Simulation summary

1. BN (space group P-6m2), at 1.5 GPa: DFT-LDA volume 8.3 Å³/atom; vs observed: BN (F-43m) at ambient pressure: volume 5.91 Å³/atom (diffraction)
2. V3Ru (space group Pm-3n): DFT (PBEsol) volume 13.1 Å³/atom